formula, space group, method, remark, formation energy from the elements [eV atom⁻¹], observed
TiMg, Pm-3m, DFT (PBEsol), -, 0.29, -
S1 Se5 Te2 Ti4, No. 6, DFT (PBE), doubtful: it includes the strain energy of another functional's geometry, -0.91, -
Sb2GeO5, Imm2, r²SCAN+D3(BJ), doubtful: it includes the strain energy of another functional's geometry, -1.00, -
Au1 Pt1, No. 166, DFT (PBEsol), -, 0.03, -
Ir2GeSi, P21/m, DFT (PBE), doubtful: it includes the strain energy of another functional's geometry, -0.49, -
Hf1 O6 Pb2 Sn1, No. 123, r²SCAN+rVV10, -, -2.21, -
Ag6 Bi1 Ga1, No. 25, SevenNet-0 (machine-learned potential), -, 0.07, -
B2 IrAl, -, DFT (PBEsol), -, -0.91, "formation enthalpy -185.5 kJ/mol (powder, direct synthesis calorimetry)"
Al2 Ga1 Lu1 O6, No. 8, r2SCAN meta-GGA, doubtful: it includes the strain energy of another functional's geometry, -2.92, -
As1 Ga7 Sb6, No. 160, PET-OMAD-S (machine-learned potential), -, -0.14, -
Hg1 S2 Se1 Zn2, No. 156, DFT (PBEsol), -, -0.53, -
In1 O10 Se2 V2, No. 1, PBE+U, -, -1.58, -
La5 Pb3, No. 193, PET-MAD-S 1.6 (machine-learned potential), -, -0.75, "formation enthalpy -577 kJ/mol (300 K, direct isoperibol calorimetry)"
GaAl5P6, P3m1, PET-MAD-S 1.6+D3(BJ) (machine-learned potential), -, -0.68, -
Ge2 Hf1 Sn1, No. 160, r2SCAN meta-GGA, -, 0.21, -
Sn3As4, P63/m, DFT (PBEsol), -, 0.19, -